Calculated properties

formula & symmetry & method & enthalpy of formation [eV/atom] & experiment \\
\hline
YNiGa2 & Cmcm & r2SCAN meta-GGA & -0.69 & - \\
Eu2Ni3Sb4 & P-4m2 & r2SCAN meta-GGA & -0.65 & - \\
LaN5Th3 & P3m1 & r2SCAN meta-GGA & -1.74 & - \\
LaLu2Cu4 & Immm & r2SCAN meta-GGA & -0.21 & - \\
LaMgNi4 & F-43m & r2SCAN meta-GGA & -0.24 & - \\
GaK3O3 & C2/m & r2SCAN meta-GGA & -1.78 & - \\
Te3ThY2 & Immm & r²SCAN+rVV10 & -1.40 & - \\
O3-NaO2Sc & - & r2SCAN meta-GGA & -3.13 & - \\
Th2N2Te & P-3m1 & r2SCAN meta-GGA & -2.00 & - \\
LuN & Fm-3m & r2SCAN meta-GGA & -2.07 & formation enthalpy -1.57 eV/atom (NaCl type) \\
Rh2TiTe4 & C2/m & r²SCAN+rVV10 & -0.58 & - \\
Zr2Cu4As5 & I4/mmm & r2SCAN meta-GGA & -0.49 & - \\
F6HfLi2 & P-31m & r2SCAN meta-GGA & -3.71 & - \\
Au3Mg2O6Pa & P6_3/mcm & r2SCAN meta-GGA & -2.12 & - \\
Na3VO4 & P-43n & r2SCAN meta-GGA & -2.29 & Na3VO4 (phase not stated): formation enthalpy -420 kcal/mol (298 K) \\
CoITe & Pmmn & r²SCAN+rVV10 & -0.14 & - \\
HTeZn & P3m1 & r2SCAN meta-GGA & -0.30 & - \\
PdY & Pm-3m & DFT (PBE) & -0.88 & PdY (phase not stated): formation enthalpy -190 kJ/mol (298 K, high temperature calorimetry) \\
Sr2BiF & P4/mmm & r²SCAN+rVV10 & -2.23 & - \\
F2KTl & P2_1/m & r²SCAN+rVV10 & -2.40 & - \\
Al2Si2Sr & I4/mmm & r2SCAN meta-GGA & -0.29 & - \\
Ir2PbTh2 & Cmmm & DFT (PBEsol) & -0.73 & - \\
La2O2Se & P-3m1 & r²SCAN+rVV10 & -3.44 & - \\
IrSbSm & Pnma & r2SCAN meta-GGA & -1.01 & - \\
Os2Re2Ru & Ama2 & DFT (PBEsol) & -0.09 & - \\
F4HRh & P2_1/c & r2SCAN meta-GGA & -1.74 & - \\
L21 Co2SnTa & - & r2SCAN meta-GGA & -0.10 & - \\
AsFeO4 & I-4 & r²SCAN+U & -1.50 & AsFeO4 (P21/c): formation enthalpy -899 kJ/mol (298.15 K, calorimetry) \\
B4BaIr4 & P4_2/n & DFT (PBE) & -0.39 & - \\
CuLaPb & P6_3/mmc & r2SCAN meta-GGA & -0.53 & - \\
As4O36Th21 & P-6 & r2SCAN meta-GGA & -3.74 & - \\
RbSiHSe & C2/m & r²SCAN+rVV10 & -0.70 & - \\